First-principles data

| compound | symmetry | system | theory | volume per atom [A^3/atom] | experimental value |
|---|---|---|---|---|---|
| GaAlPSb | Pmm2, No. 25 | - | B3LYP | 25.5 | - |
| YScZr | I4mm, No. 107 | - | optB88-vdW | 25.8 | - |
| BaIn2S2Se2 | Cccm, No. 66 | - | GGA-PBEsol | 29.0 | - |
| ilmenite-type MgGeO3 | R-3 | -1.5% biaxial strain in the (10-10) plane | OFR2 | 9.5 | unstrained MgGeO3 (R-3): volume = 9.67 Å³/atom (diffraction) |
| CuNbO3 | C2/m, No. 12 | - | r2SCANh | 13.7 | volume = 13.54 Å³/atom (diffraction) |
| AsSe2 | C2/m | - | r2SCAN+D3(BJ) | 25.5 | - |
| B2Si3GeP2 | C2, No. 5 | - | LDA | 15.1 | - |
| TiPtNiZn | I-4m2, No. 119 | -1.5% [100] uniaxial strain | LDA | 13.0 | - |